{"compound": "AgSO3", "space_group": "P21/m", "method": "PBEsol", "remark": "without LO-TO splitting", "highest zone-center phonon frequency [cm⁻¹]": 1094}
{"compound": "Sr₂CuZn", "space_group": "#160", "method": "r²SCAN", "remark": "without LO-TO splitting", "highest zone-center phonon frequency [cm⁻¹]": 168}
{"compound": "Ce2O2S", "space_group": "P-3m1", "method": "MACE-MPA-0 (machine-learned potential)", "remark": "without LO-TO splitting", "highest zone-center phonon frequency [cm⁻¹]": 338}
{"compound": "MgZn₃Se₂Te₂", "space_group": "#156", "system": "at 8 gigapascals", "method": "PBEsol+U+D3(BJ)+SOC", "remark": "without LO-TO splitting", "highest zone-center phonon frequency [cm⁻¹]": 377}
{"compound": "SrCuIn", "space_group": "C2/m", "method": "PBEsol", "remark": "without LO-TO splitting", "highest zone-center phonon frequency [cm⁻¹]": 158}
{"compound": "Pd₅PtAg₂", "space_group": "#10", "method": "PET-OMat-S (machine-learned potential)", "remark": "without LO-TO splitting", "highest zone-center phonon frequency [cm⁻¹]": 202}
{"compound": "BN", "space_group": "#216", "method": "PBEsol", "remark": "without LO-TO splitting", "highest zone-center phonon frequency [cm⁻¹]": 1047, "observed": "highest zone-centre phonon = 1056 cm⁻¹ (zinc blende (cubic), Raman scattering)"}
{"compound": "HfZrSe₂Te₂", "space_group": "#8", "system": "-1.5% (100) biaxial strain", "method": "r2SCAN+D3(BJ)", "remark": "without LO-TO splitting", "highest zone-center phonon frequency [cm⁻¹]": 235}
{"compound": "NbS₂", "space_group": "#166", "system": "-1.5% (0001) biaxial strain", "method": "r2SCAN+D3(BJ)", "remark": "without LO-TO splitting", "highest zone-center phonon frequency [cm⁻¹]": 414, "observed": "unstrained NbS2 (3-layer polytype, R3m): highest zone-centre phonon = 450 cm⁻¹ (Raman spectroscopy)"}
{"compound": "MnPt2", "space_group": "Immm", "method": "HSE06", "remark": "not the ground state; without LO-TO splitting", "highest zone-center phonon frequency [cm⁻¹]": 207}
{"compound": "VFe2Ni", "space_group": "P4/mmm", "system": "at 2.5 GPa", "method": "PET-OMat-S (machine-learned potential)", "remark": "without LO-TO splitting", "highest zone-center phonon frequency [cm⁻¹]": 290}
{"compound": "P₄Se₃", "space_group": "#62", "method": "r2SCAN+D3(BJ)", "remark": "without LO-TO splitting", "highest zone-center phonon frequency [cm⁻¹]": 492}
{"compound": "CS₂", "space_group": "#64", "method": "PET-OMAD-S+D3(BJ) (machine-learned potential)", "remark": "doubtful: it relaxed to a cell whose proportions differ from the given one's by over 8%; without LO-TO splitting", "highest zone-center phonon frequency [cm⁻¹]": 1551, "observed": "highest zone-centre phonon = 1530 cm⁻¹ (ATR infrared)"}
{"compound": "Rh₂Sn₃Pb", "space_group": "#42", "method": "r²SCAN", "remark": "without LO-TO splitting", "highest zone-center phonon frequency [cm⁻¹]": 212}
{"compound": "XeF₂", "space_group": "#139", "system": "at 4 gigapascals", "method": "PET-OMAD-S+D3(BJ) (machine-learned potential)", "remark": "without LO-TO splitting", "highest zone-center phonon frequency [cm⁻¹]": 489}
{"compound": "Sn₂TaNbO₇", "space_group": "#8", "system": "+2% strain applied along the [001] axis", "method": "PBEsol", "remark": "without LO-TO splitting", "highest zone-center phonon frequency [cm⁻¹]": 815}
{"compound": "BaSrLa₄Cd₂O₁₀", "space_group": "#97", "method": "r²SCAN", "remark": "without LO-TO splitting", "highest zone-center phonon frequency [cm⁻¹]": 631}
{"compound": "Pb3O4", "space_group": "Pbam", "method": "r²SCAN", "remark": "without LO-TO splitting", "highest zone-center phonon frequency [cm⁻¹]": 516, "observed": "Pb3O4 (minium, P42/mbc): highest zone-centre phonon = 548 cm⁻¹ (powder, 295 K, micro-Raman)"}
{"compound": "TlGa₂AlAs₄", "space_group": "#121", "method": "r²SCAN", "remark": "without LO-TO splitting", "highest zone-center phonon frequency [cm⁻¹]": 370}
{"compound": "Nb₂FePtSn₂", "space_group": "#122", "system": "+3% (100) biaxial strain", "method": "HSE06", "remark": "without LO-TO splitting", "highest zone-center phonon frequency [cm⁻¹]": 260}
{"compound": "Ga2BN2P", "space_group": "Imm2", "method": "PBEsol", "remark": "without LO-TO splitting", "highest zone-center phonon frequency [cm⁻¹]": 820}
{"compound": "CdI2-type SiS2", "space_group": "P-3m1", "system": "-0.5% uniaxial strain along [11-20]", "method": "BEEF-vdW", "remark": "without LO-TO splitting", "highest zone-center phonon frequency [cm⁻¹]": 566, "observed": "unstrained SiS2 (bulk chain structure of edge-sharing tetrahedra, Ibam): highest zone-centre phonon = 630 cm⁻¹ (Raman)"}
{"compound": "monoclinic Ag₂CO₃", "system": "shear strain of +2.25% between the [001] and [010] directions", "method": "PBEsol", "remark": "without LO-TO splitting", "highest zone-center phonon frequency [cm⁻¹]": 1497}
{"compound": "Ta₂Ru₂CN₃", "space_group": "#25", "method": "PBEsol", "remark": "without LO-TO splitting", "highest zone-center phonon frequency [cm⁻¹]": 658}